Computed values

* galena (lead sulphide) (Fm-3m), (001) biaxial strain, ε = +1.2%: LDA volume 25.0 Å³/atom; vs measured: unstrained PbS (Fm-3m): volume = 26.15 Å³/atom (diffraction)
* AgZr2 (I4/mmm): r²SCAN volume 21.3 Å³/atom; vs measured: volume = 21.08 Å³/atom (diffraction)
* VMn (Pm-3m): PBEsol volume 11.4 Å³/atom; vs measured: volume = 12.19 Å³/atom (diffraction)
* scheelite-type lead(II) tungstate: rSCAN volume 14.7 Å³/atom; vs measured: volume = 14.87 Å³/atom (1 K, diffraction)